{"formula": "SnGeSe2", "sg": "Pmc21", "case": "-4.5% uniaxial strain along [100]", "xc": "HSE06@PBE", "computed smallest valence-to-conduction band gap at the same k-point [eV]": 1.547}
{"formula": "LiAu3", "sg": "Pm-3m", "case": "on the lattice of NiAu3", "xc": "GGA-PBEsol", "remark": "doubtful", "electronic density of states near the Fermi level (within about 0.2 eV) [states/eV per atom]": 0.286, "average Fermi velocity [10⁵ m/s]": 7.325}
{"formula": "Sn3S2Se4", "sg": "C2/m", "xc": "PBE+D3(BJ)", "V/N [Å3/atom]": 25}
{"formula": "ordered Ge0.125Si0.875", "sg": "Amm2", "case": "-0.5% uniaxial strain along [001]", "xc": "HSE", "computed smallest valence-to-conduction band gap at the same k-point [eV]": 1.242}
{"formula": "Na2CuCl3", "sg": "P-3m1", "case": "at 3 GPa", "xc": "GGA-PBEsol", "unit-cell parameter a [Å]": 3.735, "c-axis lattice parameter [Å]": 9.039, "crystal density [g/cm³]": 3.283, "average nearest-neighbor distance ⟨dNN⟩ [Å]": 2.601, "shortest bond length from Cu to its first coordination sphere [Å]": 2.510, "maximum first-shell bond length around copper [Å]": 2.510}
{"formula": "MnP-type FeP", "case": "+3% biaxial strain in the (010) plane", "xc": "WC", "maximum site-projected spin moment [μB]": 0.590, "measured": "unstrained FeP (Pnma): ordered moment = 0.46 μB (for Fe, 4.2 K, Fe I site)"}
{"formula": "barium strontium antimonide (BaSrSb)", "sg": "Imm2", "xc": "MACE-MPA-0 (machine-learned potential)", "V/N [Å3/atom]": 41}
{"formula": "cadmium chloride (CdCl2)", "sg": "R-3m", "xc": "PBE+D3(BJ)", "computed energy gap [eV]": 3.5, "measured": "band gap = 6.4 eV (single crystal, near-normal-incidence reflectance)"}
{"formula": "O1-NiO2", "sg": "P-3m1", "case": "+0.75% biaxial strain in the (0001) plane", "xc": "PBE+D3(BJ)", "remark": "doubtful", "low-frequency dielectric constant": 16}
{"formula": "ordered Mg0.2Cd0.4Zn0.4Te", "sg": "R3m", "xc": "GGA-PBE", "harmonic mean of the directional hole effective masses [m_0]": 0.227}
{"formula": "HfZrO4", "sg": "Cmmm", "xc": "RPBE", "energy per atom referenced to the P21 structure [meV atom⁻¹]": 23.05}
{"formula": "lithium nickel oxide (LiNiO2)", "sg": "P4/mmm", "xc": "LAK", "electronic density of states near the Fermi level (within about 0.2 eV) [states/eV per atom]": 0.550, "average Fermi velocity [10⁵ m/s]": 3.850}